H3S2 (P1), at 1.5 GPa
functional: rVV10
atomic volume: 13.3 A^3/atom

hexagonal ZrAs (P6$_{3}$mc)
functional: DFT (PBEsol)
calculated density: 5.320 g/cm3
mean nearest-neighbour distance: 2.603 Å
lattice parameter a: 3.920 Å
unit-cell edge length c: 7.795 Å
minimum distance from Zr to any other atom: 2.603 Å

orthorhombic W$_{3}$VC$_{4}$ (Pmm2)
functional: BEEF-vdW
average DOS within approximately ±0.2 eV of the Fermi level: 0.454 states/eV per atom

MnP-type WP
functional: hybrid DFT (HSE06)
atomic volume: 14.3 A^3/atom
experiment: volume 14.39 Å³/atom (diffraction)

BaLa (P-6m2)
functional: PET-OMat-S (machine-learned potential)
E$_{f}$: 0.20 eV/atom

CsSbCl6 (R-3), +1.2% biaxial strain in the (0001) plane
functional: DFT (LDA)
strain energy E$_{s}$: 1.005 meV per atom
average in-plane stress (σ$_{xx}$ + σ$_{yy}$)/2 (tensile > 0): 0.482 GPa

cubic TaFe$_{4}$Pd (F$\bar{4}$3m)
functional: PBEsol+DMFT
largest screened d-shell local moment in the paramagnetic phase: 1.353 μ_B
largest instantaneous d-electron local moment: 2.168 μ_B
mass enhancement m*/m: 3.153

CaInGeH (P3m1)
functional: DFT (r2SCAN)
E$_{f}$: -0.40 eV/atom

PbZn3Hg2S5Se (Cm)
functional: B1WC
theoretical band gap E$_{g}$: 1.52 eV

tetragonal Ba$_{2}$MgS$_{2}$Br$_{2}$ (I4/mmm), ε$_{biax}$ = +2% in the (100) plane
functional: DFT (r2SCAN)
remark: without LO-TO splitting
top zone-centre optical mode: 390 cm-1

tetragonal KAg$_{2}$PS$_{4}$ (I$\bar{4}$2m)
functional: hybrid DFT (HSE06)
atomic volume: 23.2 A^3/atom
experiment: volume 22.56 Å³/atom (diffraction)

Al5NAsP2Sb (Cm)
functional: SevenNet-l3i5 (machine-learned potential)
E$_{f}$: -0.47 eV/atom

monoclinic MgCdZnTeSe$_{2}$ (C2)
functional: PET-MAD-S 1.6 (machine-learned potential)
Hill shear modulus: 18.84 GPa
VRH Young's modulus: 49.85 GPa
highest zone-center phonon frequency of the computed cell: 302.2 cm-1
mixing energy relative to MgCdZnSe$_{3}$ and MgCdZnTe$_{3}$ in the Imm2 structure: 9.313 meV per atom
Poisson's ratio (Voigt–Reuss–Hill average): 0.323
aggregate compressional wave velocity V$_{P}$: 3.857 km/s

cubic ZrCu$_{3}$S$_{4}$ (P$\bar{4}$3m)
functional: hybrid DFT (HSE06)
theoretical band gap E$_{g}$: 0.00 eV

orthorhombic SnHfO$_{4}$ (Pmmm)
functional: MACE-MPA-0+D3(BJ) (machine-learned potential)
atomic volume: 12.5 A^3/atom

triclinic CsTlCu$_{2}$Br$_{3}$Cl (P1), ε$_{biax}$ = -1.2% in the (001) plane
functional: hybrid DFT (HSE06)
theoretical band gap E$_{g}$: 3.88 eV

orthorhombic TaRuAl (Cmcm)
functional: vdW-DF2
remark: doubtful: it includes the strain energy of another functional's geometry
E$_{f}$: -0.36 eV/atom

ZrNi5 (Cmmm)
functional: r2SCAN+SOC
average DOS within approximately ±0.2 eV of the Fermi level: 0.987 states/eV per atom

trigonal SrSi$_{2}$ (P$\bar{3}$m1)
functional: vdW-DF-C09
average DOS within approximately ±0.4 eV of the Fermi level: 0.229 states/eV per atom

tetragonal AlB$_{3}$N$_{4}$ (P$\bar{4}$m2), biaxially strained by +3.6% in the (001) plane, cell otherwise fixed
functional: DFT (PBEsol)
strain energy E$_{s}$: 39.68 meV per atom
average in-plane stress (σ$_{xx}$ + σ$_{yy}$)/2 (tensile > 0): 23.91 GPa

trigonal ordered GaP$_{0.5}$As$_{0.375}$Sb$_{0.125}$ (P3m1)
functional: GFN1-xTB (tight binding)
Hill shear modulus: 26.63 GPa
VRH Young's modulus: 69.98 GPa
C11: 97.46 GPa
C12: 56.36 GPa
C13: 31.23 GPa
C33: 132.6 GPa

Cu2P (Fm-3m)
functional: PET-OMat-S (machine-learned potential)
lowest q = 0 optical phonon frequency ν$_{opt}$ (minus sign if imaginary): 146.7 cm-1

rhombohedral ZrTe$_{2}$ (R$\bar{3}$m)
functional: rVV10
average DOS within approximately ±0.2 eV of the Fermi level: 0.345 states/eV per atom

monoclinic RbTlPdF$_{3}$Br (Pm), ε$_{biax}$ = -1% in the (001) plane
functional: DFT (PBEsol)
lowest q = 0 optical phonon frequency ν$_{opt}$ (minus sign if imaginary): 31.64 cm-1
one-third of the trace of the high-frequency dielectric tensor: 3.452
mean long-wavelength refractive index: 1.858

trigonal Y$_{2}$Pt$_{3}$NiAl$_{2}$ (P3m1)
functional: r2SCAN+rVV10
average DOS within approximately ±0.2 eV of the Fermi level: 0.538 states/eV per atom

rhombohedral HgGa$_{4}$As$_{4}$Se (R3m)
functional: DFT (r2SCAN)
theoretical band gap E$_{g}$: 0.50 eV

orthorhombic AgGaSTe (I2$_{1}$2$_{1}$2$_{1}$)
functional: DFT (r2SCAN)
E$_{f}$: -0.45 eV/atom

Pb3SnSTe3 (R3m)
functional: DFT (r2SCAN)
atomic volume: 32.2 A^3/atom

rhombohedral Ta$_{2}$GaSi (R3m)
functional: DFT (r2SCAN)
remark: without LO-TO splitting
top zone-centre optical mode: 435 cm-1

SrZrO3 (Pnma), +2% biaxial strain in the (001) plane
functional: PET-OMat-S (machine-learned potential)
atomic volume: 14.5 A^3/atom
experiment: unstrained SrZrO3 (Pnma): volume 13.79 Å³/atom (diffraction)

WHfMo2S8 (P-6m2, No. 187)
functional: rVV10
average DOS within approximately ±0.4 eV of the Fermi level: 0.121 states/eV per atom

monoclinic ordered NbAs$_{0.25}$P$_{0.75}$ (Cm)
functional: SOGGA
E$_{f}$: -1.04 eV/atom